DFT results

Crystal & Symmetry & System & measured & Method & Result \\
\hline
orthorhombic KO & Cmce & +1.5% uniaxial strain parallel to [100] & KO (Cmce): a = 6.736, b = 7.001, c = 6.479 Å (diffraction, on the paper's own axes); unstrained KO (Cmce): density = 2.4 g/cm³ & HSE06 hybrid DFT & lattice parameter along the a axis 6.846 Å; lattice parameter b 6.979 Å; unit-cell parameter c 6.472 Å; ρ 2.367 g/cm3; mean distance to the closest neighbouring atom 2.091 Å; d$_{min}$(O–first shell) 1.493 Å \\
NbAu2 & P6/mmm & -1.5% biaxial strain in the (11-20) plane & unstrained NbAu2 (P6/mmm): a = 4.63, c = 2.73 Å (diffraction) & r2SCAN meta-GGA & lattice parameter along the a axis 4.623 Å; unit-cell parameter c 2.707 Å; ρ 15.92 g/cm3; mean distance to the closest neighbouring atom 2.685 Å; d$_{min}$(Au–first shell) 2.674 Å; distance from Au to its farthest first-shell neighbor 3.031 Å \\
Ni3AgCuGa3 & Pmm2 & -1.5% biaxial strain in the (100) plane & - & r2SCAN meta-GGA & lattice parameter along the a axis 2.785 Å; lattice parameter b 7.252 Å; unit-cell parameter c 5.087 Å; ρ 8.997 g/cm3; mean distance to the closest neighbouring atom 2.439 Å; d$_{min}$(Ga–first shell) 2.420 Å \\
V3S4Se2 & P3m1 & - & - & rVV10 & lattice parameter along the a axis 3.262 Å; unit-cell parameter c 18.89 Å; ρ 4.187 g/cm3; mean distance to the closest neighbouring atom 2.429 Å \\
hafnon (HfO$_{4}$Si) & - & (001) biaxial strain, ε = +0.5% & unstrained HfO4Si (hafnon, I41/amd): a = 6.57, c = 5.96 Å; unstrained HfO4Si (hafnon, zircon type, I41/amd): density = 6.976 g/cm³ (from X-ray cell) & HSE06 hybrid DFT & lattice parameter along the a axis 6.592 Å; unit-cell parameter c 5.929 Å; ρ 6.975 g/cm3; mean distance to the closest neighbouring atom 1.706 Å; d$_{min}$(Hf–first shell) 2.121 Å; distance from Hf to its farthest first-shell neighbor 2.245 Å \\
orthorhombic Bi$_{2}$CaSr$_{2}$ & Cmc2$_{1}$ & - & - & DFT (PBEsol) & lattice parameter along the a axis 5.124 Å; lattice parameter b 18.98 Å; unit-cell parameter c 7.546 Å; ρ 5.732 g/cm3; mean distance to the closest neighbouring atom 3.233 Å; d$_{min}$(Bi–first shell) 3.055 Å \\
MoP2 & Cmc21 & - & a = 3.13, b = 11.12 Å (single crystal, single-crystal X-ray diffraction, on the paper's own axes) & r2SCAN meta-GGA & lattice parameter along the a axis 3.162 Å; lattice parameter b 11.20 Å; unit-cell parameter c 5.002 Å; ρ 5.923 g/cm3; mean distance to the closest neighbouring atom 2.267 Å; d$_{min}$(Mo–first shell) 2.481 Å \\
monoclinic CFe$_{2}$Ge$_{2}$HfY & Cm & external pressure of 5 GPa & - & r2SCAN meta-GGA & lattice parameter along the a axis 10.28 Å; lattice parameter b 3.786 Å; unit-cell parameter c 6.532 Å; ρ 8.836 g/cm3; mean distance to the closest neighbouring atom 2.113 Å; d$_{min}$(Y–first shell) 2.551 Å \\
rhombohedral CO$_{2}$ & R$\bar{3}$c & - & CO2 (dry ice, Pa-3): density = 1.563 g/cm³ & HSE06+D3 & lattice parameter along the a axis 10.06 Å; unit-cell parameter c 12.41 Å; ρ 1.613 g/cm3; mean distance to the closest neighbouring atom 1.162 Å \\
Fr4K2ICl5 & P-3m1 & at 2 GPa & - & HSE06 hybrid DFT & lattice parameter along the a axis 4.743 Å; unit-cell parameter c 23.86 Å; ρ 4.552 g/cm3; mean distance to the closest neighbouring atom 3.342 Å; d$_{min}$(Fr–first shell) 3.440 Å; distance from Fr to its farthest first-shell neighbor 3.445 Å \\
monoclinic Al$_{2}$GaInO$_{6}$ & Cm & - & - & r2SCAN meta-GGA & lattice parameter along the a axis 11.68 Å; lattice parameter b 3.010 Å; unit-cell parameter c 6.149 Å; ρ 5.332 g/cm3; mean distance to the closest neighbouring atom 1.872 Å; ∠(a, c) of the conventional cell 105.5 deg \\
triclinic SSe$_{3}$ & P1 & - & - & HSE06+D3 & lattice parameter along the a axis 5.037 Å; lattice parameter b 5.224 Å; unit-cell parameter c 5.163 Å; ρ 3.628 g/cm3; mean distance to the closest neighbouring atom 2.200 Å \\